Formula	Symmetry	Case	Functional	Remark	Highest Γ-point phonon frequency [cm⁻¹]	experimental value
K2GaInO4	P2/m	-	DFT (PBEsol)	without LO-TO splitting	521	-
HfS	I4₁md	-	BEEF-vdW	without LO-TO splitting	353	-
RbY₂AgS₄	P6̄m2	-	PET-OMAD-S (machine-learned potential)	without LO-TO splitting	320	-
ordered ZnS₀.₈Te₀.₂	R3m	-	r2SCAN meta-GGA	without LO-TO splitting	339	-
SiSe₂	Pa3̄	-	r2SCAN meta-GGA	without LO-TO splitting	318	SiSe2 (bulk chain structure of edge-sharing tetrahedra, Ibam): highest zone-centre phonon = 515 cm⁻¹ (Raman)
Na2RaSiS4	I-42m	-	r2SCAN meta-GGA	without LO-TO splitting	502	-
Mo₂O₃	R3̄c	+1.5% uniaxial deformation along [112̄0], cell otherwise fixed	PET-MAD-S 1.6 (machine-learned potential)	without LO-TO splitting	640	-
HfNiGe₂	P4/nmm	-	HSE06 hybrid DFT	without LO-TO splitting	266	-
TiRu2RhAl2	Cmmm	-	DFT (PBEsol)	without LO-TO splitting	349	-
Al3NbO7	Cmcm	-	DFT (PBEsol)	without LO-TO splitting	1081	-
Sn5SSe2Te2	R3m	on the lattice of Pb5SSe2Te2	PET-OMat-S (machine-learned potential)	without LO-TO splitting	184	-
MgSc₂SiN₄	I4̄2m	-	r2SCAN meta-GGA	without LO-TO splitting	773	-
Ag₂ZnPbTe₄	I4̄2m	-	DFT (PBEsol)	without LO-TO splitting	182	-
ordered GaP₀.₆Sb₀.₄	R3m	-	r2SCAN meta-GGA	without LO-TO splitting	365	-
Ti₈Si₅C	I4̄	-	r2SCAN meta-GGA	without LO-TO splitting	542	-
CsZn₂BO₃Cl₂	R32	(0001) biaxial strain, ε = -1%	DFT (PBEsol)	without LO-TO splitting	1261	-
SbAlF₆	R3̄	in the unit cell of IrAlF₆	HISS	without LO-TO splitting	627	-
Lu₂AsBi	R3̄m	(0001) biaxial strain, ε = +2.4%	r2SCAN meta-GGA	without LO-TO splitting	156	-
Cu₂HgSnSeTe₃	Cm	-	DFT (PBEsol)	without LO-TO splitting	201	-
SrSiTeO6	P-6c2	on the lattice of BaSiTeO6	DFT (PBEsol)	without LO-TO splitting	768	-
LaNiBi	F4̄3m	under +2.4% shear between [001] and [110]	HISS+SOC	without LO-TO splitting	141	-
Pb₆ZnSTe₆	R3m	-	MACE-MPA-0 (machine-learned potential)	without LO-TO splitting	210	-
GeAs₂Te₄	R3̄m	-	r²SCAN+rVV10	without LO-TO splitting	200	-
K4H2ClBr	P2/m	-	DFT (PBEsol)	without LO-TO splitting	602	-
SbH	Ama2	-	DFT-LDA	without LO-TO splitting	1757	-
1T-PtTe₂	-	(0001) biaxial strain, ε = -0.8%	DFT (PBEsol)	doubtful: it relaxed to a cell whose proportions differ from the given one's by over 8%; without LO-TO splitting	174	-
InAl2P2Sb	Imm2	-	r2SCAN meta-GGA	without LO-TO splitting	428	-
MgZnSc₄O₈	R3m	-	DFT (PBEsol)	without LO-TO splitting	670	-
HgSb₂Se₂Cl₂	C2/m	-	DFT (PBEsol)	without LO-TO splitting	201	-
rock-salt HfN	Fm3̄m	under +5.4% shear between [110] and [001]	optB88-vdW	without LO-TO splitting	489	-
SrSnSe₂	R3̄m	-	DFT (PBEsol)	without LO-TO splitting	149	-
CaPtPb₂O₆	Cmmm	+1.5% uniaxial deformation along [100]	MACE-MPA-0 (machine-learned potential)	without LO-TO splitting	526	-